Ag2Bi4Te7 (R-3m) / HSE06 / calculated band gap 0.17 eV
MoIn3Al8Sb12 (P1) / r2SCANh / calculated band gap 0.65 eV
BaCaTi2O6 (Amm2) / HSE06 / calculated band gap 3.69 eV
Ba3CaSn2O6 (P-3m1) / r2SCAN / calculated band gap 2.16 eV
tetragonal CrO5P (P4/n) / HSE06 / calculated band gap 3.38 eV
orthorhombic Ag24RhSn7 (Imm2) / r2SCAN / calculated band gap 0.00 eV
tetragonal GeLi2SrTe4 (I-42m) / HSE06 / calculated band gap 0.74 eV
hexagonal N2SeZr2 (P63/mmc) / DD-r2SCANH with spin-orbit coupling / calculated band gap 1.21 eV
hexagonal CaRh6Si4 (P-6m2) / r2SCAN / calculated band gap 0.00 eV
orthorhombic Sr2Ge (Pnma) / HSE06 / calculated band gap 0.81 eV
monoclinic BiS2 (C2/m) / HSE06 / calculated band gap 1.69 eV; vs observed: optical gap = 1.1 eV (at an unstated temperature, by UV-Vis-NIR spectroscopy)
monoclinic CuGaSTe (Cc) / HSE06 / calculated band gap 1.65 eV
orthorhombic C4N10O2 (P212121) / r2SCAN+rVV10 / calculated band gap 2.48 eV
monoclinic O9V3Y (C2/c) / HSE06 / calculated band gap 4.28 eV
orthorhombic Cu48MnSn15 (Fmm2) / r2SCAN / calculated band gap 0.00 eV
monoclinic In7O32OsV8 (C2/m) / HSE06 / calculated band gap 1.60 eV
Rb2MgO2 (Ibam) / HSE06 / calculated band gap 4.11 eV
rhombohedral MoO6Y3 (R-3) / HSE06 / calculated band gap 3.20 eV
Nd2Zr2O7 (Fd-3m) / HSE06 (remark: 4f levels left out) / calculated band gap 5.11 eV
cubic ordered CdSe0.875S0.125 (F-43m) / HSE06 / calculated band gap 1.52 eV
monoclinic GeN3NaSi (Cm) / HSE06+D3 / calculated band gap 4.84 eV
rhombohedral Ge2Nb2Ru3 (R3m) / r2SCAN / calculated band gap 0.27 eV
SrGeO3 (P212121) / HSE06 / calculated band gap 5.42 eV; vs observed: SrGeO3 (cubic perovskite, Pm-3m): band gap = 2.8 eV
monoclinic Ag2In2S3Te (C2) / r2SCAN / calculated band gap 0.73 eV